[LDA] orthorhombic tridymite (SiO2) (#20), (1 1 0) slab, 4.4 Å film: ionization energy = 8.35 eV; vs experimental value: SiO2 (amorphous): ionisation energy = 9.4 eV
[HSEsol] Rh2O3(III)-type In2O3: theoretical widest gap near the Fermi level = 2.222 eV, theoretical gap between filled and empty levels = 2.222 eV; vs experimental value: In2O3 (Ia-3): band gap = 2.95 eV (ceramic, diffuse reflectance)